DFT results

With HSE06, we obtain for trigonal MgB2C6 (space group #162) a calculated energy band gap of 0.0 eV.

Calculations on trigonal Lu3MgZrN5 (space group #156) with HSE06 yield a calculated energy band gap of 1.7 eV.

With r²SCAN, we obtain for orthorhombic Ca2RhO5 (space group #62) a calculated energy band gap of 0.7 eV.

With r²SCAN, we obtain for rhombohedral MnFeO3 (space group #146) a calculated energy band gap of 0.2 eV.

Calculations on orthorhombic AgMnSbO4F2 (space group #71) with r2SCAN+U+rVV10 yield a calculated energy band gap of 0.7 eV.

With r2SCAN+U, we obtain for triclinic Ni2MoO5 (space group #2) a calculated energy band gap of 2.1 eV.

With HSE06, we obtain for CrRuO4 (space group P21/c) a calculated energy band gap of 0.0 eV.

With HSEsol, we obtain for LiTi(HF2)F4 (space group C2/c) a calculated energy band gap of 6.9 eV.

Calculations on monoclinic V2O5 (space group #12) with HSE06 yield a calculated energy band gap of 3.6 eV. In experiments on V2O5 (orthorhombic Pmmn), the optical gap is 2.08 eV (powder, 300 K, UV-vis diffuse reflectance).

Calculations on orthorhombic Th2Tc2Ga (space group #71) with r²SCAN yield a calculated energy band gap of 0.0 eV.

Calculations on orthorhombic Mn3TeCl10 (space group #34) with HSE06 yield a calculated energy band gap of 2.7 eV.

Calculations on orthorhombic SrHfPtAu2 (space group #51) with r²SCAN yield a calculated energy band gap of 0.0 eV.